DFT results

silver gallium telluride (AgGaTe2) [I-42d] (+1% biaxial strain in the (001) plane) was studied in r2SCAN0, where its calculated Eg (direct) equals 1.990 eV. Measurements on unstrained AgGaTe2 (I-42d) find a band gap of 1.15 eV. copper monosulfide (CuS) [C2/c] was studied in GGA-PBEsol, where its Debye temperature from elastic wave velocities equals 275.6 K. Within GGA-PBEsol, La4PTe3 [R-3m] is found to have a mean atomic volume of 31 Å^3/atom. Zn3STe2 [C222] (-1.5% biaxial strain in the (001) plane) was studied in GGA-PBEsol, where its total energy per atom referenced to zero strain equals 3.078 meV atom⁻¹ and its ⟨σ∥⟩ (tension positive) equals -1.474 GPa. Within GGA-PBEsol, Ti5WRu4 [P4/mmm] (on the lattice of V5WRu4) is found to have an electronic DOS in a window of about ±0.2 eV centered on the Fermi energy of 0.498 states/eV per atom, an isotropic shear modulus μ (Hill approximation) of 127.5 GPa, a Young's modulus (Voigt–Reuss–Hill average) of 336.3 GPa, an elastic stiffness constant C11 of 507.6 GPa, an elastic stiffness constant C12 of 228.2 GPa and an elastic stiffness constant C13 of 198.9 GPa. CB4Cl6O [R3m] was studied in TASK (remark: doubtful), where its me* equals 6.11 m_0. Al2SnN [P6_3/mmc] (on the lattice of Sc2SnN) was studied in r²SCAN, where its avg. NN distance rNN equals 2.446 Å and its average distance from the Al site to its 3 nearest neighbors equals 2.232 Å. In2CO [R-3m] (+0.8% biaxial strain in the (0001) plane) was studied in r²SCAN, where its mean atomic volume equals 15 Å^3/atom. ZrGe2SiO8 [Cmmm] was studied in r²SCAN, where its D_calc equals 5.542 g/cm3, its avg. NN distance rNN equals 1.863 Å, its lattice parameter along the a axis equals 6.204 Å, its b equals 6.420 Å, its cell length c equals 5.907 Å and its average distance from the Zr site to its 6 nearest neighbors equals 2.059 Å. Within GW (G0W0 from HSE06), ordered In0.5Ga0.5N [R-3m] is found to have a calculated Eg (direct) of 1.743 eV. When In0.5Ga0.5N (alloy, wurtzite, P63mc) is measured, the band gap is 1.75 eV (film, 295 K, optical absorption). Within GGA-PBEsol, MoCo2Ni [I4/mmm] is found to have a lattice parameter along the a axis of 3.592 Å, a cell length c of 6.967 Å, a D_calc of 10.07 g/cm3 and an avg. NN distance rNN of 2.502 Å. Sc6GeTe3Se2 [C2/m] (on the lattice of Y6GeTe3Se2) was studied in r²SCAN, where its Debye temperature from elastic wave velocities equals 268.2 K. Within r²SCAN, CsAuBr2I [I4/mmm] (remark: doubtful) is found to have a me* of 0.28 m_0. Mo4CuGeC2 [P-6m2] was studied in GGA-PBEsol (remark: without LO-TO splitting), where its highest Γ-point phonon frequency equals 629 cm-1. Within DFT-LDA, pyrite-type PtP2 [Pa-3] is found to have a mean atomic volume of 15 Å^3/atom. In experiments on it, the volume is 15.40 Å³/atom (diffraction). TaZn3 [I4/mmm] was studied in GGA-PBEsol, where its mean atomic volume equals 15 Å^3/atom.